Computed values

wolframite-type indium orthotantalate by B3PW91 -> theoretical smallest direct gap 5.706 eV
CaCdZnO3 (P21/m, no. 11) by HSE06 -> theoretical smallest direct gap 2.911 eV
rhombohedral tetraaluminium tricarbide, uniaxial strain ε = +3% along [11-20] by GW (G₀W₀@HSE06) -> theoretical smallest direct gap 2.945 eV
chalcopyrite CGSe (I-42d, no. 122), (100)-plane biaxial strain: -0.5% by HSE06 -> theoretical smallest direct gap 1.373 eV, energy relative to the unstrained cell 0.290 meV/atom, mean in-plane stress, positive in tension -0.429 GPa [lab value: unstrained CuGaSe2 (chalcopyrite, I-42d): band gap 1.71 eV]
KZnSb (P-6m2, no. 187) by SCAN0 -> theoretical smallest direct gap 1.967 eV
Cu2GeS3 (Imm2) by HISS (remark: doubtful) -> theoretical smallest direct gap 1.022 eV [lab value: Cu2GeS3 (Cc): band gap 1.59 eV (exciton photoluminescence)]
Na2La2SSe3 (P3m1, no. 156) by evGW0@r²SCAN -> theoretical smallest direct gap 3.709 eV
barium sulphate (BaSO4) (I41/amd, no. 141) by HSE06 -> theoretical smallest direct gap 7.351 eV
VNO2F6 (Cmmm, no. 65), at a pressure of 1 GPa by rVV10 -> theoretical smallest direct gap 3.006 eV
gamma-trisilicon tetranitride, +1.8% [001]/[110] shear strain by r²SCAN+D3(BJ) -> theoretical smallest direct gap 3.866 eV [lab value: unstrained Si3N4 (cubic spinel, Fd-3m): band gap 4.8 eV (powder, soft X-ray absorption and emission spectroscopy)]
BaMgO2 (P3121, no. 152) by DSH -> theoretical smallest direct gap 6.407 eV
Cs2Na2Mg4As3P (I4mm), at 4 GPa by HSE06 -> theoretical smallest direct gap 1.817 eV